We ran r²SCAN on Ba2ReO5 in Pnma and found that its volume per atom is 15 Å^3/atom. Measurements on Ba2ReO5 (Pnma) find a volume of 15.08 Å³/atom (diffraction).

When zinc-blende CdTe in F-43m (temperature: 600, bands: hse06, carriers: electrons, doping: 19) is calculated with AMSET without the carriers' screening of phonons (r2SCAN's bands fitted to HSE06's, with spin-orbit coupling), the thermoelectric power from AMSET for 10¹⁹ electrons/cm³ at 600 K is -127 uV/K, the AMSET-calculated power factor (PF) at 600 K, maximised over electron concentration is 4.4 μW/(cm K²), the AMSET-calculated best-axis power factor (PF) at 600 K, maximized over electron concentration is 4.4 μW/(cm K²), the AMSET n-type PF_best/PF_worst at 600 K and the optimal doping for the best axis is 1.0 and the peak n-type ZT at 600 K with an assumed lattice thermal conductivity is 0.22.

When InMg2CuSe4 in Pmn2_1 is calculated with r²SCAN, the shear modulus μ is 19 GPa and the Young modulus is 52 GPa.

We ran r2SCAN+rVV10 on the (101) surface plane of ZnAg2GeTe4 in I-4 and found that its surface energy γ is 0.4 J m-2.

We ran r²SCAN on BaSiO3 in Pnma and found that its theoretical minimum direct energy gap is 4.83 eV.

When Li3PS4 in Pmn2_1 is calculated with r2SCAN+rVV10, the net spin moment is 0.0 Bohr magnetons per atom.

We ran r²SCAN on the (011) surface plane of InHf3N in Cmcm and found that its surface energy γ is 1.8 J m-2.

We ran Boltzmann equation in r2SCAN on Gd3Sc5O12 in Ia-3d and found that its mean fractional phonon linewidth at T = 300 K from r²SCAN Boltzmann transport calculations is 3.79 %.

We ran r2SCAN with independent particles and HSE06's gap, where absorption reaches 1 per μm on SbSiTe3 in R-3 (remark: by direct transitions alone, 0.34 eV above the indirect gap) and found that its threshold energy hν for an absorption coefficient of 1 per micron is 1.48 eV.

We ran HSE06, intrinsic part, bands filled at 300 K on PtIrB in Fdd2 and found that its σSH (HSE06) is 453 ħ/e S/cm and its HSE06 spin Hall conductivity with spin polarization parallel to the spin current is 433 ħ/e S/cm.

We ran r²SCAN on Hg4GeS6 in Cc and found that its formation energy from the elements is -0.3 eV per atom.

We ran r²SCAN on the (001) surface of CaB2C2 in I4/mcm and found that its surface energy γ is 1.4 J m-2.